Within PET-OMat-S+D3(BJ) (machine-learned potential), CdI2-type VCl2 (remark: not the ground state) is found to have a volume per atom of 20.8 Å^3/atom. MnNiS2 (R-3m) was studied in MACE-MPA-0 (machine-learned potential), where its volume per atom equals 14.9 Å^3/atom. SnSi3Ge4 (Cm) (-0.8% biaxial strain in the (001) plane) was studied in PBE, where its volume per atom equals 23.4 Å^3/atom. SnZnSe2 (P4mm) (at 2 gigapascals) was studied in r2SCAN+D3(BJ)-ATM, where its volume per atom equals 24.7 Å^3/atom. HfSn3O8 (P2/m) ((001) biaxial strain, ε = -1.2%) was studied in PET-MAD-S 1.6 (machine-learned potential), where its volume per atom equals 12.1 Å^3/atom. In experiments on TiO2 (P42/mnm), the volume is 10.39 Å³/atom (diffraction). Within GFN1-xTB (tight binding), fluorite TiO2 (Fm-3m) is found to have a volume per atom of 9.0 Å^3/atom. Co2Ag3Cu (P2/m) was studied in PBEsol, where its volume per atom equals 13.9 Å^3/atom. In experiments on TiCu (P4/mmm), the volume is 14.08 Å³/atom (diffraction). Within r2SCAN, TiCu (P-6m2) is found to have a volume per atom of 14.2 Å^3/atom. Experimentally, unstrained SiO2 (P3221) has a volume of 12.58 Å³/atom (298 K, diffraction). Within PBEsol, alpha-quartz SiO2 ((0001) biaxial strain, ε = -2%) is found to have a volume per atom of 12.4 Å^3/atom. MoSeTe (P3m1) was studied in rev-vdW-DF2, where its volume per atom equals 23.0 Å^3/atom. Within PBE+U, KCr2Ir2O8 (C2/m) is found to have a volume per atom of 12.5 Å^3/atom. Within rigid-ion Morse (force field), Cu2ZnSnO4 (P-3m1) (+1.5% biaxial strain in the (0001) plane) is found to have a volume per atom of 13.6 Å^3/atom. Within PBE, B2 CoAl is found to have a volume per atom of 11.7 Å^3/atom. Sn2SSe (R-3m) was studied in r2SCAN, where its volume per atom equals 25.9 Å^3/atom. Within PET-MAD-S 1.6 (machine-learned potential), Ge3Si3N8 (Imm2) is found to have a volume per atom of 9.0 Å^3/atom. Experiment gives AlN (P63mc) at ambient pressure a volume of 10.43 Å³/atom (diffraction). Within PBEsol, AlN (Fm-3m) (at 1.5 GPa) is found to have a volume per atom of 8.2 Å^3/atom. Within GFN1-xTB (tight binding), Ge5Si9 (Imm2) is found to have a volume per atom of 22.7 Å^3/atom. Within PBEsol, Mn2Co2PdNi3 (Pmm2) is found to have a volume per atom of 11.3 Å^3/atom. Within PET-MAD-S 1.6+D3(BJ) (machine-learned potential), CdTaVO6 (Cm) is found to have a volume per atom of 12.4 Å^3/atom. Within MACE-MPA-0 (machine-learned potential), Sr2ZrTiO6 (P4mm) is found to have a volume per atom of 13.7 Å^3/atom. When Sr2Cu3O4Br2 (I4/mmm) is measured, the volume is 18.22 Å³/atom (diffraction). Within PBEsol, Sr2Cu3O4Br2 (I4/mmm) is found to have a volume per atom of 18.0 Å^3/atom. Within PBE+D3, In6S2Se3Te4 (Cm) is found to have a volume per atom of 30.3 Å^3/atom. Within PBE, LaSc2BiO6 (R32) is found to have a volume per atom of 13.5 Å^3/atom. Within PBE, TaNbN (P3m1) is found to have a volume per atom of 13.7 Å^3/atom.